First-principles data

trigonal TiOsSb (space group P31m) was studied in AM05 (remark: doubtful: it includes the strain energy of another functional's geometry), where its formation energy per atom equals -0.2 eV atom⁻¹.
trigonal In2Ga3AuBi6 (space group P3m1) was studied in PET-OMAD-S (machine-learned potential), where its formation energy per atom equals 0.1 eV atom⁻¹.
tetragonal Cu2In5 (space group I4/mmm) was studied in DFT (r2SCAN) (remark: doubtful: it includes the strain energy of another functional's geometry), where its formation energy per atom equals 0.1 eV atom⁻¹.
In the lab, GaP (F-43m) shows a formation enthalpy of -24.4 kcal/mol (sphalerite, 298 K, dissociation pressure). Within DFT (r2SCAN), zinc-blende gallium monophosphide is found to have a formation energy per atom of -0.5 eV atom⁻¹.
Within LAK, tetragonal HfZrTi2O8 (space group P-4m2) (remark: doubtful: it includes the strain energy of another functional's geometry) is found to have a formation energy per atom of -3.6 eV atom⁻¹.
Within MACE-MPA-0 (machine-learned potential), tetragonal Ca2BiNbO6 (space group P4/mmm) is found to have a formation energy per atom of -2.2 eV atom⁻¹.
In2GaPAs2 (space group P3m1) was studied in DFT (r2SCAN) (remark: doubtful: it includes the strain energy of another functional's geometry), where its formation energy per atom equals -0.4 eV atom⁻¹.
trigonal SnGe2Te3 (space group P3m1) was studied in SevenNet-l3i5 (machine-learned potential), where its formation energy per atom equals -0.2 eV atom⁻¹.
hexagonal Y4As2O3 (space group P-6m2) was studied in MACE-MPA-0+D3(BJ) (machine-learned potential), where its formation energy per atom equals -2.4 eV atom⁻¹.
tetragonal Pb2ZrNbO6 (space group P4mm) was studied in DFT-PBEsol, where its formation energy per atom equals -2.3 eV atom⁻¹.
Within DFT (LDA), trigonal Au2AgIn2 (space group P3m1) is found to have a formation energy per atom of 0.0 eV atom⁻¹.
Within vdW-DF2, trigonal Hf2TiO6 (space group P-3m1) (remark: doubtful: it includes the strain energy of another functional's geometry) is found to have a formation energy per atom of -3.5 eV atom⁻¹.
Ag3AlO3 (space group R32) was studied in WC, where its formation energy per atom equals -0.8 eV atom⁻¹.
tetragonal CaZnZr2O6 (space group P4/mmm) was studied in DFT-PBE, where its formation energy per atom equals -2.5 eV atom⁻¹.
trigonal HfTiMoN3 (space group P3m1) was studied in PW91, where its formation energy per atom equals -1.2 eV atom⁻¹.
Within DFT-PBEsol, TiSiO4 (space group F-43m) is found to have a formation energy per atom of -3.0 eV atom⁻¹.
Within DFT-PBEsol, L11 NiCu (space group R-3m) is found to have a formation energy per atom of 0.0 eV atom⁻¹.
Within DFT-PBEsol, tetragonal Sr2BiNbO6 (space group P4/mmm) (remark: doubtful: it includes the strain energy of another functional's geometry) is found to have a formation energy per atom of -2.4 eV atom⁻¹.
CuTaO3 (space group Cmcm) was studied in DFT-PBEsol, where its formation energy per atom equals -2.0 eV atom⁻¹.
Within DFT (LDA), monoclinic Ba4Y2ScSbSe10 (space group Cm) (remark: doubtful: it includes the strain energy of another functional's geometry) is found to have a formation energy per atom of -1.7 eV atom⁻¹.
Ba2TeSeO6 (space group Pm) was studied in DFT-PBEsol, where its formation energy per atom equals -2.0 eV atom⁻¹.
Experiment gives Mg2Ge (Fm-3m) a formation enthalpy of -103 kJ/mol (least negative of the published measurements). antifluorite dimagnesium germanide was studied in SevenNet-0 (machine-learned potential), where its formation energy per atom equals -0.3 eV atom⁻¹.
Within PET-OMat-S (machine-learned potential), monoclinic Hg2ZnS3 (space group C2) is found to have a formation energy per atom of -0.3 eV atom⁻¹.
trigonal W3NbS4Te4 (space group P3m1) was studied in DFT (LDA) (remark: doubtful: it includes the strain energy of another functional's geometry), where its formation energy per atom equals -0.6 eV atom⁻¹.
CuMgS2 (space group P-6m2) was studied in DFT-PBE, where its formation energy per atom equals -0.6 eV atom⁻¹.
Within PET-MAD-S 1.6 (machine-learned potential), orthorhombic Ga3AlP2Sb2 (space group Amm2) is found to have a formation energy per atom of -0.3 eV atom⁻¹.
In the lab, ZrC (Fm-3m) shows a formation enthalpy of -0.976 eV/atom (298 K). rock-salt zirconium(IV) carbide was studied in DFT-PBE, where its formation energy per atom equals -0.9 eV atom⁻¹.
Within RPBE, trigonal NbSiC2 (space group P3m1) (remark: doubtful: it includes the strain energy of another functional's geometry) is found to have a formation energy per atom of 0.0 eV atom⁻¹.
trigonal Hf3Mo3CN5 (space group P3m1) was studied in AM05 (remark: doubtful: it includes the strain energy of another functional's geometry), where its formation energy per atom equals -1.1 eV atom⁻¹.
Within PBE+D3(BJ), Nb2S2SeTe (space group P3m1) is found to have a formation energy per atom of -0.9 eV atom⁻¹.
Within PBE+D3, orthorhombic Na2AuP (space group Cmcm) is found to have a formation energy per atom of -0.4 eV atom⁻¹.
La3Ti2AlO9 (space group P4/mmm) was studied in DFT-PBEsol, where its formation energy per atom equals -3.3 eV atom⁻¹.